Calculated properties

Calculations on the (001) surface of Sc9Hf11C4N16 [C2/m] with the study of adsorption in HSE06 (starting from r²SCAN's structures) yield a HSE06 adsorption energy of H of 0.35 eV.
Calculations on CuGe10MoTe8Se4 [P3m1] with r²SCAN+rVV10 yield a cell volume per atom of 25 Å³/atom.
Calculations on Hf4Ir2Pd2Sn2SbAs (11-20) [R3m, #160] with DFT (r2SCAN) yield a specific surface energy of 1.8 J m-2.
With DFT (r2SCAN), we obtain for NiRh3 [I4/mmm, #139] a maximum on-site magnetic moment of 0.95 μ_B, a net magnetization of 0.39 T, an absolute spin polarisation at the Fermi level of 33 % and a min(E_non-FM) − E_FM of 66 meV per magnetic atom.
Calculations on BeSiAs2 [Pna2_1, #33] with DFT (r2SCAN) yield a r2SCAN-calculated ε_inf of 9.53.
Calculations on Mn5Ge4O18 [P-42_1m, #113] with DFT (r2SCAN) yield a cell volume per atom of 9 Å³/atom.
With r²SCAN+U, we obtain for Ni8Cr2O11 [P-3, #147] a ρ of 6.35 g cm⁻³ and an energy relative to competing phases of 21 meV per atom.
Calculations on CsPd3S4 [P6/mmm, #191] with DFT (r2SCAN) yield a ρ of 4.48 g cm⁻³, an energy relative to competing phases of 85 meV per atom, an E_coh of 3.70 eV/atom and an electronic DOS g(E_F) of 0.83 per eV per atom.
With band alignment in G0W0 (on r²SCAN's bands), we obtain for BiSc2SbO8 (010) [Cm, #8] a G0W0 ionization potential of 8.88 eV and a G0W0 electron affinity of the most stable surface of 6.67 eV.
With DFT (r2SCAN), we obtain for AuIn3O6 (110) [P-1, #2] (remark: with the H2O split) an adsorption energy E_ads of H2O on a surface metal or metalloid cation of -1.00 eV and a CO adsorption energy minus H2O adsorption energy on a metal/metalloid cation of 0.77 eV.
Calculations on Hf7N (10-10) [P6_3/mmc, #194] with DFT (r2SCAN) yield a WF of 3.8 eV.
In experiments on CuGaS2 (I-42d), the volume is 18.72 Å³/atom (diffraction). With r²SCAN+rVV10, we obtain for chalcopyrite CuGaS2 [I-42d] a cell volume per atom of 18 Å³/atom.